MnAlGe (Pmmn, No. 59), FM configuration by HISS → net magnetic moment μ 1.08 μB/atom [measured: MnAlGe (P4/nmm): net moment = 0.567 μB/atom (extrapolated to 0 K, by magnetisation measurements, on a single crystal)]
Ti₅Al₄ (P6₃/mcm, No. 193), using the Zr₅Al₄ cell parameters by r²SCAN (remark: doubtful) → net magnetic moment μ 0.33 μB/atom